Calculations on W3MoS4Se4 (Pmm2) with HSE06 yield a calculated largest energy gap near the Fermi level of 1.270 eV and a calculated occupied-unoccupied gap of 1.270 eV.
With vdW-DF2, we obtain for Ga_Cd in CdInAlO4 (Imma, orthorhombic) (substitution level 1/4) a calculated largest energy gap near the Fermi level of 1.385 eV and a calculated occupied-unoccupied gap of 0.000 eV.
Calculations on K2Ag2SiGeO6 (C2, monoclinic) with PBEsol yield a calculated largest energy gap near the Fermi level of 1.233 eV and a calculated occupied-unoccupied gap of 1.233 eV.
With mBJ, we obtain for 21R-SiC a calculated largest energy gap near the Fermi level of 2.801 eV and a calculated occupied-unoccupied gap of 2.801 eV. Measurements on it find a band gap of 2.86 eV (21R, exciton energy gap, at 4.2 or 6 K).
Calculations on V_Sc⁰ in Y2Sc2InN5 (R-3m, rhombohedral) (simulation box of 30 atoms) with HSE06 (remark: doubtful: the moment doesn't fit the electron count, so bands are partly filled on this k-mesh) yield a calculated largest energy gap near the Fermi level of 1.730 eV, a calculated occupied-unoccupied gap of 0.000 eV, a total spin moment ms of the cell of 2.555 Bohr magnetons and a largest local spin magnetic moment μ_spin of 0.376 Bohr magnetons.
With HSE06, we obtain for K2SbNbO6 (Pmm2, orthorhombic) a calculated largest energy gap near the Fermi level of 2.259 eV and a calculated occupied-unoccupied gap of 2.259 eV.
Calculations on Rb_Cs in tetragonal CsPb2Br5 (I4/mcm, tetragonal) (substitution level 1/4) with HSE06 yield a calculated largest energy gap near the Fermi level of 4.012 eV and a calculated occupied-unoccupied gap of 4.012 eV. In the lab, undoped CsPb2Br5 (tetragonal, I4/mcm) shows an optical gap of 3.26 eV (powder, UV-visible absorption spectroscopy).
Calculations on Zn_Mg⁰ (site 2 of 2) in Mg3Zn2O5 (I4/mmm, tetragonal) (simulation box of 50 atoms) with r2SCAN0+D4 yield a calculated largest energy gap near the Fermi level of 5.214 eV and a calculated occupied-unoccupied gap of 5.214 eV.
Calculations on a neutral Se vacancy (6-fold site) in LiAsSe2 (C2/m) (32-atom cell) with HSE06+D3(BJ)-ATM yield a calculated largest energy gap near the Fermi level of 0.698 eV and a calculated occupied-unoccupied gap of 0.698 eV. Experimentally, undoped LiAsSe2 (Cc) has a band gap of 1.11 eV (powder).
With SCAN, we obtain for GaAl6BP8 (P-42m, tetragonal) a calculated largest energy gap near the Fermi level of 1.609 eV and a calculated occupied-unoccupied gap of 1.609 eV.
With LDA, we obtain for InGaMgO4 (R3m) a calculated largest energy gap near the Fermi level of 1.997 eV and a calculated occupied-unoccupied gap of 1.997 eV.
With PBE, we obtain for Al3SbP2 (Cc, monoclinic) a calculated largest energy gap near the Fermi level of 1.222 eV and a calculated occupied-unoccupied gap of 1.222 eV.
Calculations on V_Al⁰ in ScAl2N3 (Immm, orthorhombic) (simulation box of 30 atoms) with PBEsol (remark: doubtful: the moment doesn't fit the electron count, so bands are partly filled on this k-mesh) yield a calculated largest energy gap near the Fermi level of 1.569 eV and a calculated occupied-unoccupied gap of 0.000 eV.
With PBEsol0, we obtain for w-BN a calculated largest energy gap near the Fermi level of 7.137 eV and a calculated occupied-unoccupied gap of 7.137 eV. Experiment gives BN (hexagonal, P63/mmc) a band gap of 5.97 eV (single crystal).
Calculations on a neutral O vacancy in Ge2CO2 (I-4m2) (under -0.5% of biaxial strain in the (001) plane (on the ordered crystal's own axes), 25-atom cell) with r2SCAN yield a calculated largest energy gap near the Fermi level of 1.567 eV and a calculated occupied-unoccupied gap of 1.567 eV.
With HSE03, we obtain for Cu substituting for Zn in cubic perovskite KZnF3 (Pm-3m) (1 in 8) a calculated largest energy gap near the Fermi level of 3.331 eV, a calculated occupied-unoccupied gap of 0.000 eV, a total spin moment ms of the cell of 1 Bohr magnetons and a largest local spin magnetic moment μ_spin of 0.775 Bohr magnetons.
Calculations on Pb substituting for Al in LaYAl2O6 (Imm2) (1 in 8) with PBE yield a calculated largest energy gap near the Fermi level of 1.920 eV and a calculated occupied-unoccupied gap of 0.173 eV.
With PBE, we obtain for MgZnO2 (Cm, monoclinic) a calculated largest energy gap near the Fermi level of 1.760 eV and a calculated occupied-unoccupied gap of 1.760 eV. As measured, Mg0.5Zn0.5O (alloy) has a band gap of 4.5 eV (film).
With vdW-DF-cx, we obtain for F_i⁰ in Ga3AsN2 (Cmc21, orthorhombic) (simulation box of 36 atoms) (remark: doubtful) a calculated largest energy gap near the Fermi level of 0.526 eV.
Calculations on In_Ag⁰ in chalcopyrite AgInS2 (simulation box of 32 atoms) with mBJ yield a calculated largest energy gap near the Fermi level of 0.903 eV and a calculated occupied-unoccupied gap of 0.188 eV. When undoped AgInS2 (tetragonal chalcopyrite, I-42d) is measured, the band gap is 1.87 eV.
With HSEsol, we obtain for As_P⁰ in In3P2As (Imm2, orthorhombic) (simulation box of 30 atoms) a calculated largest energy gap near the Fermi level of 0.933 eV and a calculated occupied-unoccupied gap of 0.933 eV.
Calculations on a neutral O vacancy (3-fold site) in Hf2ZrTiO8 (I-42m) (24-atom cell) with PBEsol yield a calculated largest energy gap near the Fermi level of 2.306 eV and a calculated occupied-unoccupied gap of 0.484 eV.
Calculations on Zn2SSe (P-4m2) with PBEsol yield a calculated largest energy gap near the Fermi level of 1.560 eV and a calculated occupied-unoccupied gap of 1.560 eV.
With WC, we obtain for a neutral Zn-on-Cd antisite (site 2 of 3) in BeCd3Zn2S6 (P3m1) (36-atom cell) a calculated largest energy gap near the Fermi level of 1.349 eV and a calculated occupied-unoccupied gap of 1.349 eV.